| Crystal | Symmetry | Case | Theory | Result | expt. |
|---|---|---|---|---|---|
| AgCuMgSiS4 | I-4, No. 82 | - | r2SCAN | theoretical smallest direct gap 1.939 eV | - |
| Ca3GeO5 | P-43m, No. 215 | (001) in-plane biaxial strain of -0.5% | r2SCAN | theoretical smallest direct gap 3.166 eV | - |
| In2Al4P3Sb3 | P-4m2 | on the lattice of Ga2Al4P3Sb3 | N12-SX | theoretical smallest direct gap 1.189 eV | - |
| C2H9N4O4As | Cc, No. 9 | P = 0.5 GPa | LDA | theoretical smallest direct gap 4.756 eV | - |
| Cu2HgTiS4 | I-42m, No. 121 | +1.5% axial strain in the [100] direction | MS1 | theoretical smallest direct gap 0.549 eV | - |
| HfV2Te4 | Cm, No. 8 | - | HSE06 | theoretical smallest direct gap 0.509 eV; largest spin moment on one atom 2.560 μB | - |
| Pb3ZnS2Te2 | P3m1 | - | evGW0@PBEsol | theoretical smallest direct gap 1.689 eV | - |
| ZnGaF5 | Immm, No. 71 | +1.5% axial strain in the [100] direction | r2SCAN | theoretical smallest direct gap 5.054 eV | - |
| gallium(II) sulfide | R-3m, No. 166 | +2.4% strain along [11-20], no Poisson relaxation | HSE06+D3 | theoretical smallest direct gap 2.383 eV; hole mass (harmonic mean over directions) 0.533 m_e; energy relative to the unstrained cell 4.332 meV/atom; uniaxial stress, positive in tension 2.951 GPa | GaS (3-layer polytype, R-3m): band gap = 2.55 eV (film, room-temperature photoluminescence) |
| Hg3Zn3SSe5 | P3m1, No. 156 | - | HSE12s | theoretical smallest direct gap 0.621 eV | - |
| Ca2Al3GaSe8 | Pm, No. 6 | - | N12 | theoretical smallest direct gap 2.780 eV | - |
| alpha-NbO2 | I41/a | -0.5% biaxial strain in the (001) plane | DSH | theoretical smallest direct gap 1.696 eV | - |